Na3Sn in Fm-3m
functional: r2SCAN
cell volume per atom: 27.6 Å³/atom

orthorhombic TiSbO2 in Pmc21
functional: r2SCAN+U+rVV10
density: 5.48 g/cc
E_compound − E_competing phases: 54 meV per atom
electronic density of states at the Fermi level N(E_F): 0.23 per eV per atom

monoclinic Ba2GaF7 in C2/c, ISPIN = 1
functional: r2SCAN+U
density: 5.12 g/cc

orthorhombic Th2Fe2In in Cmmm, (111) slab
functional: r2SCAN
γ_surf: 1.28 J/m²

NiAs-type magnesium telluride, (10-12) slab
functional: r2SCAN+rVV10
γ_surf: 0.55 J/m²

tetragonal Mn4PdPt3 in I4/mmm
functional: r2SCAN
cell volume per atom: 14.7 Å³/atom

hexagonal CuMgOF2 in P63/mmc
functional: r2SCAN
cell volume per atom: 14.2 Å³/atom

rhombohedral GaGePo in R-3m
functional: r2SCAN+rVV10
magnetization M: 0.00 μ_B/atom

LaTa4O12 in Im-3m
functional: r2SCAN
density: 7.16 g/cc
E_compound − E_competing phases: 104 meV per atom
cohesive energy E_c: 7.18 eV atom⁻¹
electronic density of states at the Fermi level N(E_F): 0.20 per eV per atom

monoclinic aluminum vanadate (AlVO4) in P2/c, (010) slab
functional: r2SCAN
γ_surf: 0.97 J/m²

triclinic Bi2Sb2TeSe5 in P-1, (001) slab
functional: r2SCAN+rVV10
ionization potential (IP): 5.73 eV

hexagonal NiRh2Sb3 in P63/mcm
functional: r2SCAN+rVV10
density: 9.47 g/cc
E_compound − E_competing phases: 40 meV per atom
cohesive energy E_c: 4.56 eV atom⁻¹
electronic density of states at the Fermi level N(E_F): 0.47 per eV per atom

Ni3(PO4)2 in Cmce
functional: r2SCAN+U
theoretical bandgap energy: 3.64 eV
measured: Ni3(PO4)2 (P21/c): band gap 4.74 eV (powder, diffuse reflectance)

hexagonal Y2BiCl in P63/mmc
functional: r2SCAN
magnetization M: 0.00 μ_B/atom

rhombohedral Cs4LiMgFe2(CN)12 in R-3m
functional: r2SCAN
remark: the magnetic order is undecided
magnetization M: 0.03 μ_B/atom

cubic Hf4Ni5Sn4 in P-43m
functional: r2SCAN
formation energy from the elements: -0.58 eV atom⁻¹

HfNbMoAu in P4/nmm
functional: r2SCAN
cell volume per atom: 18.0 Å³/atom

AuBe5-type ZrCu5
functional: the RPA on formation and cohesion (on r2SCAN's orbitals)
remark: from hcp Zr
RPA formation energy: -0.13 eV atom⁻¹

Fe5PdGa6 in Immm, (011) surface
functional: r2SCAN
γ_surf: 1.46 J/m²

monoclinic SrBiCoSbO6 in P21
functional: r2SCAN+U
magnetization M: 0.00 μ_B/atom

Zn2Ti2O5 in Pmn21
functional: r2SCAN+U
density: 5.04 g/cc
E_compound − E_competing phases: 94 meV per atom

K3CrMn2P3 in Cmme
functional: r2SCAN
shear modulus G: 22 GPa
modulus of elasticity in tension: 54 GPa

calcium ferrite-type MgAl2O4 in Pnma
functional: r2SCAN
density: 3.95 g/cc
E_compound − E_competing phases: 90 meV per atom
cohesive energy E_c: 6.06 eV atom⁻¹
measured: MgAl2O4 (Fd-3m): density 3.58 g/cm³ (293 K), cohesive energy 6.101 eV per atom

tetragonal LaNdAl2O6 in P4/nbm
functional: r2SCAN
remark: 4f moments left out
magnetization M: 0.00 μ_B/atom